Benchmark for double perovskite Ba2CaTeO6

### Density
| source | value | notes |
|---|---|---|
| expt. | 6.04 g/cm³ | perovskite-type, X-ray density |
| hybrid DFT (HSE06) | 6.03 g/cm³ | calculated |
| DFT (r2SCAN) | 6.01 g/cm³ | calculated |
| r²SCANh | 6.06 g/cm³ | calculated |
| DFT (PBE) | 5.85 g/cm³ | calculated |
| r²SCAN+rVV10 | 6.08 g/cm³ | calculated |
| HSEsol | 6.21 g/cm³ | calculated |
| DFT (PBEsol) | 6.039 g/cm³ | calculated |

### Highest zone-center phonon (calculated without LO-TO splitting)
| source | value | notes |
|---|---|---|
| expt. | 748 cm⁻¹ | powder, Raman |
| hybrid DFT (HSE06) | 764 cm⁻¹ | calculated |
| DFT (PBEsol) | 734.6 cm⁻¹ | calculated |
| DFT (PBE) | 703.3 cm⁻¹ | calculated |
| DFT (r2SCAN) | 745 cm⁻¹ | calculated |
| r²SCANh | 763 cm⁻¹ | calculated |

### Lattice constant a
| source | value | notes |
|---|---|---|
| expt. | 8.354 Å | cubic double perovskite (elpasolite type), single crystal, 293 K, single-crystal X-ray diffraction |
| hybrid DFT (HSE06) | 8.399 Å | calculated |
| DFT (PBEsol) | 8.397 Å | calculated |